DFT results

1. orthorhombic Pd3Ru2PtSi3 (Amm2, #38), biaxially strained by -1% in the (001) plane: LAK density of states within about 0.2 eV of the Fermi energy 0.505 states/eV per atom
2. tetragonal MnFePtCo (P4mm, #99), -1.5% [001] uniaxial strain: PBEsol mean atomic volume 12.6 Å^3/atom
3. ScTaC2 (P63/mmc): PET-MAD-S 1.6 (machine-learned potential) E_form -0.71 eV atom⁻¹
4. triclinic Ga2ScAlO6 (P1, #1), biaxially strained by +1.5% in the (100) plane: PBEsol conduction-band effective mass 0.34 m0
5. Fe5Co2Pt2Pd (P4/mmm): PET-OMat-S (machine-learned potential) (remark: without LO-TO splitting) top zone-centre optical mode 264 cm⁻¹
6. trigonal TiMoSe2Te2 (P3m1, #156): vdW-DF-cx density of states within about 0.2 eV of the Fermi energy 0.365 states/eV per atom
7. tetragonal FePt3 (P4/mmm, #123), biaxially strained by +0.5% in the (001) plane: PBEsol relative change in the (001) interplanar spacing -0.595 %
8. rhombohedral ordered Sc0.5In0.5N (R-3m, #166), biaxially strained by +2% in the (0001) plane: PBEsol relative change in the (0001) interplanar spacing -1.059 %
9. cubic CsCl (cesium chloride) (Pm-3m, #221), constrained to the CsBr lattice: PBE average nearest-neighbor distance 3.805 angstrom, avg. NN distance at the Cl site (8 neighbors) 3.805 angstrom
10. In2GeSiO7 (Cm), +1.5% biaxial strain in the (001) plane: SCAN (remark: doubtful) orientationally averaged effective hole mass (harmonic average) 1.762 m0
11. cubic BaTaO3 (Pm-3m, #221), biaxially strained by -2% in the (001) plane: WC density of states within about 0.2 eV of the Fermi energy 0.221 states/eV per atom
12. cubic Cr7Hg4Zn2Al2 (Fd-3m, #227): PBE total magnetic moment per atom 0.00 Bohr magnetons per atom
13. hexagonal TaNbCN (P63mc, #186), (0001)-plane biaxial strain: +1.6%, cell clamped out of plane: PBEsol average nearest-neighbor distance 2.202 angstrom, smallest first-neighbour distance of nitrogen 2.292 angstrom, distance from N to its farthest first-shell neighbor 2.355 angstrom
14. K4PCl (P-6m2): HSE06 calculated min. direct gap 1.181 eV
15. tetragonal PdNi2Si3 (P4mm, #99), -1% [100] uniaxial strain: LDA density of states within about 0.4 eV of the Fermi energy 0.277 states/eV per atom, E_strained − E_unstrained -0.006 meV atom⁻¹, uniaxial stress (tension positive) -0.207 GPa
16. trigonal tellurium (P3121, #152): PBE+D3(BJ) c44 47.53 GPa, isotropic Poisson ratio (VRH) 0.232, vL (polycrystal) 3.225 km s⁻¹, shear sound speed (polycrystalline) 1.906 km s⁻¹, elastic Debye temperature θD 197.9 K; vs lab value: C44 30.94 GPa (trigonal, single crystal, 298 K), Poisson's ratio 0.33 (hexagonal), longitudinal speed of sound 2610 m/s, or 2.61 km/s, transverse speed of sound 1.41 km/s (polycrystal, 98% dense, ultrasonic pulse-echo), Debye temperature 153 K (trigonal)
17. tetragonal ordered Hf0.75Zr0.25C (P4/mmm, #123), constrained to the Hf3TiC4 lattice: PBEsol density of states within about 0.2 eV of the Fermi energy 0.140 states/eV per atom
18. trigonal Cd4SSe2Te (P3m1, #156): SevenNet-0 (machine-learned potential) lowest ω_opt(Γ) (< 0 if imaginary) 24.81 cm⁻¹
19. rutile chromium dioxide (P42/mnm, #136), +0.5% [001] uniaxial strain: PBEsol+U total magnetic moment per atom 0.67 Bohr magnetons per atom; vs lab value: unstrained CrO2 (rutile, P42/mnm): saturation moment per atom 0.67 μB (0 K)
20. CuZr2 (I4/mmm): PET-OMat-S (machine-learned potential) mean atomic volume 19.4 Å^3/atom; vs lab value: volume 19.33 Å³/atom (diffraction)
21. columbite titanium dioxide: PET-MAD-S 1.6 (machine-learned potential) mean atomic volume 10.2 Å^3/atom; vs lab value: TiO2 (P42/mnm): volume 10.40 Å³/atom (diffraction)
22. rhombohedral Co3PdSi4 (R3, #146): r2SCAN+rVV10 mean atomic volume 11.3 Å^3/atom
23. monoclinic Al3AgSn (Cm, #8): PBE E_form 0.11 eV atom⁻¹
24. NaLiTaNbO6 (R3): r2SCAN+rVV10 orientationally averaged effective hole mass (harmonic average) 2.351 m0
25. rhombohedral AgFeHf2O6 (R3, #146): PET-OMat-S (machine-learned potential) c44 45.38 GPa, isotropic Poisson ratio (VRH) 0.342, vL (polycrystal) 5.288 km s⁻¹, shear sound speed (polycrystalline) 2.592 km s⁻¹, elastic Debye temperature θD 374.6 K
26. monoclinic BiSbSTe2 (Cm, #8), biaxially strained by -0.8% in the (100) plane: PBE+D3(BJ) distance from S to its farthest first-shell neighbor 3.055 angstrom, relative change in the (100) interplanar spacing 0.892 %
27. orthorhombic Cr3Fe9O16 (Pmm2, #25): PBE+U length of lattice vector a 6.262 angstrom, cell length b 6.273 angstrom, c 8.126 angstrom
28. monoclinic ordered Ge0.25Si0.75O2 (C2, #5), biaxially strained by +2% in the (001) plane: mBJ conduction-band effective mass 0.87 m0
29. orthorhombic W3GeSi5 (Fmm2, #42), -3% [001] uniaxial strain: PBE mean atomic volume 13.7 Å^3/atom
30. trigonal Cd2ZnSeTe2 (P3m1, #156), biaxially strained by +0.75% in the (0001) plane: PET-OMAD-S (machine-learned potential) (remark: without LO-TO splitting) top zone-centre optical mode 188 cm⁻¹
31. trigonal W2MoCrN4 (P3m1, #156): r²SCAN density of states within about 0.4 eV of the Fermi energy 0.497 states/eV per atom
32. Mg3ZnSe4 (Cmmm): PBE+D3 calculated band gap 0.41 eV